DFT results

At the r²SCAN+rVV10 level, C$_{16}$H$_{20}$N$_2$O$_8$ (No. 2) shows an E above hull of 235 meV/atom, a cohesion energy of 4.77 eV atom⁻¹ and a mass per unit volume of 1.58 g/cm^3. According to r²SCAN shifted to the HSE06 gap, Ag$_5$Bi$_2$F$_{12}$ (No. 12) has a refractive index along the b axis at 589 nm of 0.64, a n(589 nm) at 31° from the a axis of 1.16 and a 589 nm refractive index for polarization 37° off the c-axis of 1.91. According to r²SCAN+rVV10, Cs$_2$TcI$_5$Br (No. 107) has a density of states effective mass for electrons of 2.5 mₑ, a conduction band effective density of states N$_c$ at 300 K of 9.8e+19 cm⁻³, a separation between the lowest conduction band and the next one of the same spin of 0.07 eV, an effective hole mass of 0.92 mₑ, a valence band DOS mass of 1.9 mₑ and an effective density of states at the valence band edge at 300 K of 6.4e+19 cm⁻³. At the r²SCAN+rVV10 level, K$_2$Ce$_2$VS$_6$ (No. 12) shows a principal EFG component V$_{zz}$ at the K site of -2.03 ×10²¹ V/m², an EFG asymmetry (K) of 0.11, an absolute value of the nuclear quadrupole coupling constant of potassium of 2.96 MHz, a highest nuclear quadrupole resonance frequency of potassium of 1.48 MHz, a principal EFG component V$_{zz}$ at the V site of -1.96 ×10²¹ V/m² and an EFG asymmetry (V) of 0.36. At the r²SCAN+rVV10 level, C$_{22}$H$_{16}$Cl$_2$N$_6$O$_4$ (No. 2) shows a C 2p orbital occupancy per atom of 2.5, a carbon 2p band centre (filled states only, valence band top at zero) of -5.29 eV, a H 1s orbital occupancy per atom of 0.6, a hydrogen 1s band centre (filled states only, valence band top at zero) of -5.96 eV, an O 2p orbital occupancy per atom of 4.6 and an oxygen 2p band centre (filled states only, valence band top at zero) of -4.30 eV. At the r²SCAN+rVV10 level, K6PtAs2 (R-3m) shows a spectral position of the reflectivity minimum of 660 nm and a R at the reflectance dip of 22 %. At the r²SCAN+rVV10 level, InBr (Cmcm) shows an electron effective mass along c of 0.15 mₑ, an electron effective mass along [100] of 0.30 mₑ and an electron effective mass m$_e$* along the b direction of 0.39 mₑ. At the DFT-r2SCAN level, TaMoZn$_4$ (No. 216) shows a spectral position of the reflectivity minimum of 630 nm and a R at the reflectance dip of 50 %. According to DFT-r2SCAN, MgZr$_3$As$_4$ (No. 65) has an interband ε$_2$ at 3 eV of 9.5 and an interband ε$_2$ at 5 eV of 11. At the DFT-HSE06 level, NbON (No. 12) shows a theoretical energy gap of 2.84 eV. Experiment gives NbON (P21/c) a band gap of 2.1 eV (film). According to r²SCAN+rVV10, HgOsBr$_6$ (No. 15) has a shortest Os–Br distance of 2.42 angstrom and a shortest Hg–Br distance of 2.70 angstrom. At the DFT-r2SCAN level, Zr10GeBi6 (P-31m) shows an electronic DOS at the Fermi energy of 0.58 per eV per atom. According to r²SCAN+rVV10, C$_7$H$_6$Cu$_2$I$_2$N$_2$ (No. 14) has an E above hull of 178 meV/atom, a cohesion energy of 4.74 eV atom⁻¹, a mass per unit volume of 3.33 g/cm^3 and a ΔE$_f$ with SOC of -0.067 eV atom⁻¹. At the DFT-r2SCAN level, Pt2Ga2O7 (Fd-3m) shows a shortest Pt–O distance of 1.97 angstrom and a shortest Ga–O distance of 2.09 angstrom. According to r²SCAN+rVV10, InUS$_4$ (No. 10) has a VB1–VB2 splitting in the spin channel of the VBM of 0.34 eV. According to DFT-r2SCAN, hexagonal ReB2 (P63/mmc) has an E$_{form}$ of -0.46 eV atom⁻¹. At the r²SCAN+U level, Cs$_2$Pu(PO$_4$)$_2$ (No. 164) shows a theoretical minimum vertical gap between the valence and conduction bands of 2.04 eV and a bandgap calculated with spin–orbit coupling (SOC) of 2.03 eV. At the DFT-HSE06 level, LaPSe4 (P21/m) shows a theoretical minimum vertical gap between the valence and conduction bands of 2.15 eV and a bandgap calculated with spin–orbit coupling (SOC) of 2.09 eV. At the DFT-r2SCAN level, YAgZnGa$_2$ (No. 119) shows an Y 4d orbital occupancy per atom of 2.1, an occupied Y 4d band centre relative to E$_F$ of -2.14 eV, an Ag 4d orbital occupancy per atom of 9.7, an occupied Ag 4d band centre relative to E$_F$ of -5.39 eV, a Zn 3d orbital occupancy per atom of 9.9 and an occupied Zn 3d band centre relative to E$_F$ of -7.48 eV. At the DFT-r2SCAN level, Y$_2$ZnGa$_3$ (No. 156) shows an electronic DOS at the Fermi energy of 0.47 per eV per atom. At the r²SCAN+rVV10 level, TeSe$_2$ (No. 1) shows an elastic constant C$_{44}$ of 7.7 GPa, an elastic constant C$_{55}$ of 4.0 GPa, an elastic constant C$_{66}$ of 15.5 GPa, an elastic constant C$_{14}$ of -0.8 GPa, an elastic constant C$_{15}$ of -0.1 GPa and an elastic constant C$_{16}$ of 0.3 GPa. According to r²SCAN+rVV10, Na$_2$InSbSe$_4$ (No. 10) has a theoretical lowest direct energy gap with spin–orbit effects of 1.36 eV. At the DFT-r2SCAN level, Y5AuSe4 (I4/m) shows a volume-normalised absorption cross-section of a small spherical particle in water over 400–700 nm of 29 μm²/μm³ and a volume-normalised absorption cross-section of a small spherical particle in water over 700–1350 nm of 8.6 μm²/μm³. At the r²SCAN+rVV10 level, MnPt$_3$Te$_8$ (No. 166) shows a shortest Pt–Te distance of 2.68 angstrom and a shortest Mn–Te distance of 2.73 angstrom.